Simulation summary

| formula | symmetry | case | method | remark | result | experimental value |
|---|---|---|---|---|---|---|
| V4CN3 | P2/m | - | DFT (PBEsol) | without LO-TO splitting | highest optical phonon frequency at Γ 767 cm⁻¹ | - |
| L12 ZrRh3 | Pm-3m | - | HSE03 | - | average volume per atom 15.0 Å³/atom | volume = 15.14 Å³/atom (diffraction) |
| Mg3ZnSeTe3 | R3m | - | DFT (LDA) | doubtful: the result may owe much to the strain of another method's geometry | theoretical min. direct gap 1.314 eV | - |
| LaY3In4S12 | Pm | - | DFT (PBEsol) | - | average ε∞ 8.652; static refractive index n(0) averaged over directions 2.941 | - |
| zinc-blende indium monophosphide | F-43m | ε_biax = -2.25% in the (110) plane, all other strains zero | DFT (PBEsol) | - | theoretical band gap 0.73 eV | unstrained InP (zincblende, F-43m): band gap = 1.29 eV (300 K) |
| Nb7Au | P4/mmm | - | GFN1-xTB (tight binding) | - | average volume per atom 17.9 Å³/atom | - |
| Ca2CoO3 | P-3m1 | - | r²SCAN+rVV10 | - | average volume per atom 11.9 Å³/atom | Ca2CoO3 (Cm): volume = 19.71 Å³/atom (diffraction) |
| TcPd2PtO6 | Cmmm | - | hybrid DFT (HSE06) | - | mean density of states in a window of roughly ±0.2 eV centred on EF 0.287 states/eV per atom | - |
| IrAsS | P213 | at the lattice parameters of IrSbS | DFT (PBEsol) | - | lowest Γ-point phonon frequency excluding acoustic modes (imaginary reported as negative) 108.8 cm⁻¹; average ε∞ 17.49; static refractive index n(0) averaged over directions 4.183; optical anisotropy Δn (ne − no) 0.000 | - |
| ω-titanium | - | - | DFT (r2SCAN) | - | lowest Γ-point phonon frequency excluding acoustic modes (imaginary reported as negative) 153.7 cm⁻¹ | - |
| ZrSe5 | Cmcm | [001] axis strained uniaxially by -0.8% | PET-OMAD-S+D3(BJ) (machine-learned potential) | without LO-TO splitting | highest optical phonon frequency at Γ 300 cm⁻¹ | - |
| Mg2Cd3HgTe6 | P3m1 | - | PET-OMat-S (machine-learned potential) | - | bulk elastic modulus 35 GPa | - |